Calculated properties

TiMo3CN3 (Pm-3m) was studied in rMS-RPBEl, where its formation enthalpy equals -0.29 eV per atom.
Within DFT-r2SCAN, Ag2SnSeSTe (Cc) is found to have a mean Se–neighbor distance (4 nearest neighbors) of 2.632 Å and a mean S–neighbor distance (4 nearest neighbors) of 2.500 Å.
Sb$_2$OS$_2$ (Cmc2$_1$) was studied in MACE-MPA-0+D3(BJ) (machine-learned potential), where its V/N equals 21.2 Å³/atom. Experiment gives Sb2OS2 (P-1) a volume of 22.01 Å³/atom (diffraction).
Within DFT-PBEsol, Te2SeSO8 (#8) (ε_biax = +3% in the (010) plane, all other strains zero) (remark: without LO-TO splitting) is found to have a highest Γ-point phonon frequency of 932 cm^-1.
CsK3Au2P2 (Pm) was studied in r2SCAN50, where its calculated band gap equals 3.45 eV.
Within rev-vdW-DF2, ordered In$_{0.2}$Ga$_{0.6}$Al$_{0.2}$P (R3m) is found to have a reciprocal of the direction-averaged inverse hole effective mass of 0.275 m0.
Within r2SCAN+rVV10, AgLiMg$_2$ (Fm-3m) (at the lattice parameters of Mg$_2$PtAg) is found to have an electronic density of states near the Fermi level (within about 0.2 eV) of 0.303 states/eV per atom, a mean magnitude of the group velocity on the Fermi surface of 11.03 10⁵ m/s, a free-carrier plasma energy averaged over all directions of 7.945 eV and a direction-averaged ρλ of 9.102 10⁻¹⁶ Ω m².
AgV$_5$ (P2/m) was studied in DFT-r2SCAN, where its V/N equals 13.9 Å³/atom.
Within DFT-PBEsol, ordered Sn$_{0.375}$Si$_{0.625}$ (P-43m) is found to have a reciprocal of the direction-averaged inverse hole effective mass of 0.159 m0, an isotropic shear modulus μ (Hill approximation) of 41.78 GPa, an aggregate Young's modulus Y (VRH) of 104.1 GPa, an elastic stiffness constant C$_{11}$ of 108.9 GPa and an elastic stiffness constant C$_{12}$ of 47.93 GPa.
Within r2SCAN+D3(BJ), As2OS2 (P4/nmm) is found to have a ρ$_{calc}$ of 4.598 g cm⁻³, an avg. NN distance r$_{NN}$ of 2.246 Å, a lattice parameter along the a axis of 3.574 Å, a lattice constant c of 13.00 Å and a mean distance between the As site and its first-shell neighbors of 2.322 Å.
Cd$_2$MgSSe$_2$ (Cmc2$_1$) was studied in vdW-DF2, where its m$_e$* equals 0.12 m0.
Al4PAsSb2 (R3m) was studied in DFT-PBEsol (remark: without LO-TO splitting), where its highest Γ-point phonon frequency equals 415 cm^-1.